Calculated properties

Task: estimate the r2SCAN meta-GGA result for GaZr4Sc2C4Br (P63/mmc).
Answer: crystallographic density Dx 5.76 g cm⁻³, cohesive energy (E_coh) 6.49 eV per atom and total DOS at the Fermi energy 0.208 per eV per atom

Q: What does r2SCAN meta-GGA give for a (01-15)-oriented HfLu3N4 surface (R-3m)?
A: The γ_surf is 1.89 J m⁻².

Task: estimate the r2SCAN+rVV10, against HSE06's band edges result for H(i) in Sn2CaCs3Br9 (Pnma).
Answer: distance of the deepest charge transition level from the closer band edge 1.38 eV, depth of the donor charge transition level from the CBM 2.06 eV and energy of the defect's acceptor level (E_VBM = 0) 1.38 eV

Task: estimate the r2SCAN meta-GGA result for Ru2Zr (Fd-3m).
Answer: V/N 16.4 A^3/atom
In the lab, Ru2Zr (P63/mmc) shows a volume of 16.23 Å³/atom (diffraction).

Task: estimate the r2SCAN meta-GGA result for a (-121)-oriented Mo2V2O7 surface (P-1).
Answer: r²SCAN adsorption energy E_ads of molecularly adsorbed H2 -0.29 eV

Task: estimate the r2SCAN meta-GGA result for a (001)-oriented CaLiB9 surface (C2/m) (remark: may be polar).
Answer: γ_surf 1.93 J m⁻²

Q: What does r2SCAN meta-GGA give for ordered Zr2W0.5Mo0.5CN (Pmma)?
A: The total magnetic moment per atom is 0.00 μ_B/atom.

Q: What does a search for hops corrected in HSE06 (with a learned potential, which alone relaxed some or all structures) give for Al2Ni7O10 (P-1) (ion: Cu, by: interstitial, directions: 1)?
A: The Em (Cu_i, lowest-barrier path, HSE06) is 5.15 eV.

Task: estimate the HSE06 hybrid DFT result for Ca2Hg3CdO6 (P-3m1).
Answer: calculated smallest valence-to-conduction band separation at the same k-point 2.77 eV

Task: estimate the r2SCAN+U result for Fe6Sb6O17 (P-4).
Answer: total magnetic moment per atom 0.00 μ_B/atom

Q: What does r2SCAN meta-GGA give for Ti3SbN (Pm-3m)?
A: The maximum on-site magnetic moment is 0.57 μ_B, the magnetization is 0.46 T, the magnitude of the spin polarisation of the Fermi-level density of states is 7 % and the ferromagnetic stabilization energy relative to the lowest competing magnetic order is 22.4 meV per magnetic atom.

Task: estimate the r2SCAN meta-GGA result for Sc4Sb2N3 (P-3m1).
Answer: calculated band gap Eg 0.00 eV

Q: What does r2SCAN meta-GGA give for a neutral O vacancy in Ca6HfO8 (Fm-3m)?
A: The change in total supercell magnetisation on introducing a vacancy is 0.00 μ_B.

Task: estimate the r2SCAN+rVV10 result for Ga2MgSiN4 (I-42m).
Answer: total magnetic moment per atom 0.00 μ_B/atom

Task: estimate the HSE06 hybrid DFT result for Sr2SnSe4 (Ama2).
Answer: calculated smallest valence-to-conduction band separation at the same k-point 2.89 eV and calculated Eg^SOC 2.77 eV

Q: What does r2SCAN meta-GGA give for SnNiLi (Pnma)?
A: The crystallographic density Dx is 6.06 g cm⁻³, the energy relative to the most stable decomposition products is 29 meV/atom and the total DOS at the Fermi energy is 0.39 per eV per atom.

Task: estimate the r2SCAN meta-GGA result for Ti7Ba2O10 (I4/mmm).
Answer: crystallographic density Dx 5.27 g cm⁻³, energy relative to the most stable decomposition products 96 meV/atom, cohesive energy (E_coh) 6.32 eV per atom and total DOS at the Fermi energy 0.39 per eV per atom

Task: estimate the r2SCAN+rVV10 result for ottemannite ditin trisulfide.
Answer: V/N 23.8 A^3/atom
When it is measured, the volume is 23.28 Å³/atom (diffraction).

Q: What does r2SCAN meta-GGA give for W3Te2Se4 (C2/m)?
A: The E_f is -0.40 eV per atom.

Q: What does r2SCAN+rVV10 give for Al3LuTe6 (P-31c)?
A: The modulus of elasticity in shear is 10 GPa and the tensile modulus is 23 GPa.

Q: What does r2SCAN+rVV10 give for a (114)-oriented scheelite strontium tungsten oxide surface (I41/a)?
A: The γ_surf is 0.82 J m⁻².

Task: estimate the HSE06 hybrid DFT result for 2H-CuInO2 (P63/mmc).
Answer: calculated band gap Eg 1.70 eV

Task: estimate the r2SCAN+rVV10 result for Ta2WMo2O14 (R-3m).
Answer: crystallographic density Dx 5.64 g cm⁻³ and cohesive energy (E_coh) 6.55 eV per atom

Q: What does HSE06 hybrid DFT give for LiBSe2 (P-4m2)?
A: The calculated band gap Eg is 2.08 eV.